Task: estimate the r2SCAN result for Ca2CdUO6 [P21/c].
Answer: volume 13.9 Å³/atom

Experimentally, Nb2O5 (C2/c) has a volume of 11.91 Å³/atom (diffraction).
Task: estimate the r2SCAN result for Nb2O5 (niobium pentoxide) [Fmm2].
Answer: volume 14.2 Å³/atom

Task: estimate the r²SCAN+rVV10 result for SnPo [R-3m].
Answer: volume 35.6 Å³/atom

Measurements on K2MgH4 (I4/mmm) find a volume of 15.82 Å³/atom (diffraction).
Q: What does r2SCAN give for K2MgH4 [I4/mmm]?
A: The volume is 15.6 Å³/atom.

Task: estimate the r2SCAN result for Na2CoH5 [P4/mmm].
Answer: volume 10.2 Å³/atom

Task: estimate the r2SCAN result for Sc3B4S [P-6m2].
Answer: volume 11.8 Å³/atom

Q: What does r²SCAN+D4 give for AlTeBr3Cl4 [P63mc]?
A: The volume is 35.5 Å³/atom.

Q: What does r2SCAN give for CaCuGa [Pnma]?
A: The volume is 19.3 Å³/atom.

Q: What does r2SCAN give for LiThH4 [P4/mmm]?
A: The volume is 11.8 Å³/atom.

Task: estimate the r2SCAN result for Sc3AlH [Pm-3m].
Answer: volume 17.5 Å³/atom

Q: What does r2SCAN give for LaAcO2Te [Cmcm]?
A: The volume is 23.6 Å³/atom.

Task: estimate the HSE06 result for KSbS2 [C2/c].
Answer: volume 30.4 Å³/atom